PBEsol gives ordered Ba₀.₅Sr₀.₅TiO₃ (P4/mmm) a ΔEf of -3.27 eV/atom.
PBE gives PbCaSn₂O₆ (I4̄2m) an electron effective mass m* of 0.39 m₀.
PBEsol predicts that ordered Al₀.₅Ga₀.₅As (Cm) (ordering with Cm symmetry, 44% of pairs unlike) has a mean atomic volume of 23.0 A^3/atom.
PBEsol gives ScOCl (P4/nmm) a calculated lowest direct band-gap energy E_dir of 4.149 eV.
PBE predicts that YIn₂Ga₉N₁₂ (P1) (ε_biax = -1.5% in the (010) plane) has a mean atomic volume of 12.7 A^3/atom.
MACE-MPA-0 (machine-learned potential) gives tellurium-I (remark: doubtful: it relaxed to a cell whose proportions differ from the given one's by over 8%) a mean atomic volume of 32.6 A^3/atom. In experiments on it, the volume is 33.77 Å³/atom (diffraction).
r²SCAN predicts that fluorite-type vanadium dihydride has a mean atomic volume of 6.1 A^3/atom. Measurements on it find a volume of 6.49 Å³/atom (diffraction).
PET-MAD-S 1.6 (machine-learned potential) predicts that TiMoAl4 (Amm2) has a ΔEf of -0.35 eV/atom.
bond-order (force field) predicts that ordered CdSe₀.₅Te₀.₅ (P3m1) (ε_biax = +3% in the (0001) plane, all other strains zero) has an E_strained − E_unstrained of 17.13 meV atom⁻¹ and a mean in-plane stress (negative in compression) of 2.755 GPa.
PET-OMat-S (machine-learned potential) gives ZrTa₂C₃ (Cmcm) a ΔEf of -0.76 eV/atom.
PBEsol predicts that TiGe₂O₆ (C2) has a mean atomic volume of 15.2 A^3/atom.
r²SCAN predicts that YAl3O6 (C2/m) (remark: doubtful) has a hole conductivity effective mass (directional harmonic mean) of 1.791 m₀.
PBEsol predicts that PbTi₂SnO₆ (Fm3̄m) has a hole conductivity effective mass (directional harmonic mean) of 0.380 m₀.
EAM (force field) gives NiPd (P6̄m2) a lowest zone-center optical phonon frequency (negative if imaginary) of 98.77 cm⁻¹.
PBE predicts that TiFe₁₅Al₄ (P4/mmm) has a highest spin moment of any atom of 2.360 μ_B.
revPBE+D3(BJ) gives AgAlSSe (R3m) (remark: without LO-TO splitting) a highest optical phonon frequency at Γ of 543 cm⁻¹.
vdW-DF-cx gives cesium titanium trichloride (P6₃/mmc) (ε_biax = -1.5% in the (0001) plane) an electronic density of states near the Fermi level (within about 0.2 eV) of 0.570 states/eV per atom and a degree of spin polarisation around EF of 88.41 %.
MACE-MPA-0 (machine-learned potential) gives Th₃Tl₅ (Cmcm) (ε_biax = -0.5% in the (001) plane) a mean atomic volume of 28.6 A^3/atom.
PBE predicts that In3AlP3Sb (Amm2) has a lowest zone-center optical phonon frequency (negative if imaginary) of 47.73 cm⁻¹.
PET-OMat-S (machine-learned potential) predicts that ZrRu₂Nb₂N₅ (Imm2) has a lowest zone-center optical phonon frequency (negative if imaginary) of -206.9 cm⁻¹.
PET-MAD-S 1.6 (machine-learned potential) gives TiAl₅ (P3̄m1) a C44 of 14.14 GPa, a polycrystalline Poisson's ratio ν (Hill average) of 0.378, an aggregate compressional wave velocity VP of 6.155 km/s, an aggregate shear-wave velocity VS of 2.722 km/s and an elastic Debye temperature θD of 361.7 K.
r2SCAN+D3(BJ) gives BiSb₃Se₃Te₃ (R3m) (ε_biax = -2.25% in the (001) plane) an E_strained − E_unstrained of 8.644 meV atom⁻¹ and a mean in-plane stress (negative in compression) of -2.074 GPa.
PET-OMat-S (machine-learned potential) predicts that MnFeAl₂ (P4/mmm) has a G_VRH of 44.20 GPa, a Young's modulus E in the Hill approximation of 120.1 GPa, a C11 of 279.6 GPa, a C12 of 58.71 GPa, a C13 of 139.8 GPa and a C33 of 132.7 GPa.
PET-OMAD-S (machine-learned potential) gives WC-type niobium mononitride (P6̄m2) a mean atomic volume of 10.7 A^3/atom. When it is measured, the volume is 10.44 Å³/atom (diffraction).